Calculated properties

Q: What does LDA give for ScTlGeI6 (P312, #149)?
A: The theoretical lowest direct bandgap is 1.995 eV.

Task: estimate the HSE06 result for ordered MgAu2Se2.5S1.5 (P1, #1).
Answer: ΔHf -0.40 eV/atom

Task: estimate the PBEsol result for ordered Cs0.5K1.5AuSb (Pm, #6) (remark: doubtful).
Answer: hole effective mass mh* harmonically averaged over directions 1.839 mₑ

Task: estimate the optB88-vdW result for AuAg4Sn (Pm, #6).
Answer: electronic DOS in a window of about ±0.4 eV centered on the Fermi energy 0.280 states/eV per atom

Task: estimate the PBEsol+U result for ScSbNi2O6 (R3) (-1.5% biaxial strain in the (11-20) plane) (remark: not the ground state).
Answer: total magnetic moment per atom 0.40 μ_B/atom

Task: estimate the PBEsol result for ordered BaAgI0.5Br2.5 (Cm, #8).
Answer: V/N 33.6 Å3/atom

Task: estimate the WC result for AgBiF4 (I41/amd, #141) (remark: doubtful: it includes the strain energy of another functional's geometry).
Answer: ΔHf -1.87 eV/atom

Task: estimate the vdW-DF-cx result for BaCu2GeS3Se (P1, #1).
Answer: theoretical lowest direct bandgap 0.984 eV

Q: What does DD-RSH-CAM give for YInSc2Al2N6 (Cm, #8)?
A: The theoretical lowest direct bandgap is 2.909 eV.

Q: What does r2SCAN give for Gd2Si2O7 (C2/m, #12)?
A: The maximum local spin moment is 6.921 Bohr magnetons.

Q: What does r²SCAN+D3(BJ)-ATM give for Ti3RuAl2 (P4/mmm, #123)?
A: The electronic DOS in a window of about ±0.4 eV centered on the Fermi energy is 0.800 states/eV per atom.

Task: estimate the PBEsol result for Hf2Ge (I4/mcm, #140) (shear strain of +3% between the [001] and [110] directions).
Answer: electronic DOS in a window of about ±0.2 eV centered on the Fermi energy 0.391 states/eV per atom, energy relative to the unstrained structure 6.256 meV per atom and shear component of the stress tensor 3.543 GPa

Task: estimate the HSE06 result for Cu3Au-type Pt3In (+1.2% axial strain in the [001] direction) (remark: without LO-TO splitting).
Answer: ω_max(Γ) 185 cm^-1

Task: estimate the LDA result for Ga2NSb (Pmc21).
Answer: electronic DOS in a window of about ±0.2 eV centered on the Fermi energy 0.208 states/eV per atom

Task: estimate the MS-PBEl result for Na3H2At (I4/mmm, #139) (biaxial ε∥ = -2%, (001) plane).
Answer: V/N 21.5 Å3/atom

Task: estimate the r²SCAN+rVV10 result for BaCrF6 (R-3m, #166) (under 8 GPa pressure).
Answer: total magnetic moment per atom 0.25 μ_B/atom

Q: What does SevenNet-0 (machine-learned potential) give for ScMo5 (C2/m, #12) (biaxial ε∥ = +1.5%, (001) plane)?
A: The V/N is 17.0 Å3/atom.

Task: estimate the mTASK result for SrSn4Se5 (Immm, #71) (under uniaxial strain of -3% in the [010] direction, other dimensions fixed).
Answer: theoretical lowest direct bandgap 0.648 eV

Q: What does r2SCAN give for Sr2SiGeO6 (P21)?
A: The a is 4.420 Å, the cell parameter along the b axis is 12.18 Å, the lattice parameter c is 5.439 Å, the density ρ is 4.218 g/cm3, the average nearest-neighbor distance is 1.823 Å and the lattice angle β of the conventional cell is 90.31 deg.

Q: What does PBEsol give for LaPtGe2Si (I4mm, #107)?
A: The lowest zone-centre optic mode frequency (negative when imaginary) is 89.66 cm^-1, the phonon-limited basal-plane resistivity at 300 K is 14.60 μΩ-cm, the phonon resistivity ρph parallel to c at T = 300 K is 40.35 μΩ-cm, the electron-phonon coupling strength λ is 0.344 and the electron mean free path at 300 K is 10.56 nm.

Q: What does PBEsol give for ordered Cs1.5K0.5Se (P-4m2, #115)?
A: The V/N is 45.3 Å3/atom.

Task: estimate the PBEsol+DMFT result for ZrNb2W (P4/mmm, #123).
Answer: largest long-lived d-shell local moment in the paramagnetic state 0.119 Bohr magnetons, instantaneous d-shell moment (maximum over sites) 1.738 Bohr magnetons and mass enhancement factor 1.063

Task: estimate the MACE-MPA-0 (machine-learned potential) result for MnPdNi4 (F-43m, #216).
Answer: V/N 12.6 Å3/atom

Task: estimate the LDA result for ordered InSbS1.5Se1.5 (R3m, #160).
Answer: hole effective mass mh* harmonically averaged over directions 0.422 mₑ

Q: What does r2SCAN give for WPdCu (Cmcm, #63)?
A: The V/N is 13.9 Å3/atom.

Task: estimate the PET-OMAD-S (machine-learned potential) result for HfZrRu2P2 (P-4m2).
Answer: V/N 17.2 Å3/atom

Task: estimate the PBEsol result for ZrAgGa2 (P4/mmm, #123).
Answer: electronic DOS in a window of about ±0.2 eV centered on the Fermi energy 0.355 states/eV per atom, mean magnitude of the group velocity on the Fermi surface 6.298 10⁵ m/s, G_VRH 57.65 GPa, Young's modulus E in the Hill approximation 148.7 GPa, elastic tensor component C11 175.9 GPa and elastic tensor component C12 88.71 GPa

Task: estimate the HSE06 result for CaLaLuZn (I4/mmm, #139).
Answer: V/N 32.0 Å3/atom

Task: estimate the PBEsol result for ordered Sc0.25Ga0.25Al0.5N (P3m1, #156) (-1% axial strain in the [0001] direction).
Answer: lowest zone-centre optic mode frequency (negative when imaginary) 115.9 cm^-1, mean phonon thermal conductivity κph at a temperature of 300 K 67.97 W/(m K), κL (⊥ c, 300 K) 86.00 W/(m K), κL along the c axis at 300 K 31.89 W/(m K) and mean phonon thermal conductivity κph at 300 K, excluding phonon-isotope scattering 69.46 W/(m K)

Q: What does HSE06 give for InAl4N5 (R-3m) (+0.8% biaxial strain in the (0001) plane)?
A: The theoretical lowest direct bandgap is 4.499 eV.
Experimentally, Al0.8In0.2N (alloy, P63mc) has a band gap of 4.24 eV (film, along c, 300 K, spectroscopic ellipsometry).

Task: estimate the PBEsol result for TiSiN2O (Cc) (remark: doubtful).
Answer: hole effective mass mh* harmonically averaged over directions 1.919 mₑ

Q: What does PBEsol give for NbVCo10 (C2/m, #12) (remark: doubtful)?
A: The total magnetic moment per atom is 0.76 μ_B/atom.